Formula, Space group, Case, Theory, Remark, Result, experiment
CaWO4, I41/a, on the r2SCAN structure, LC-ωPBE, -, theoretical Eg 11.4 eV, -
thortveitite-type manganese pyrophosphate, -, using the r²SCAN-relaxed structure, HSE06, on the structure from r²SCAN, electronic contribution to the dielectric constant 2.91, -
orthorhombic perovskite silver niobate, "Pbcm, #57", -, HSE06, -, formation enthalpy -1.9 eV atom⁻¹, -
CaSnSiO5, C2/c, -, BLYP, -, electronic contribution to the dielectric constant 3.44, -
hexagonal Ni2Mo3O8, "P63mc, #186", -, r²SCAN+rVV10, in its own antiferromagnetic order, net magnetic moment μ 0.0 μB/atom, -
L12 ScRh3, -, -, HSE06, -, volume 15 Å³ per atom, volume 14.93 Å³/atom (diffraction)
löllingite-type ruthenium diarsenide, -, -, revTPSS, -, formation enthalpy -0.4 eV atom⁻¹, -
C15 TaV2, Fd-3m, -, OFR2, -, incompressibility 212 GPa, "bulk modulus 194 GPa (C15, 298 K)"
orthorhombic Gd4GaSbS9, "Aea2, #41", -, r²SCAN+D4, in its own antiferromagnetic order, net magnetic moment μ 0.0 μB/atom, -
RbTiO(PO4), Pna21, -, vdW-DF-cx, -, G_iso 52.5 GPa; polycrystalline elastic modulus E 131 GPa; isotropic transverse contraction ratio 0.244; elastic constant C11 159 GPa; elastic constant C12 40.8 GPa; elastic constant C13 46.6 GPa, -
monoclinic CuCd(SeO3)2, "P21/c, #14", -, HSEsol, in its own antiferromagnetic order, net magnetic moment μ 0.0 μB/atom, -
TeCl4, C2/c, -, r²SCANh, -, theoretical Eg 4.0 eV, -
RbCu2VS4, Ama2, -, B3LYP, -, formation enthalpy -1.0 eV atom⁻¹, -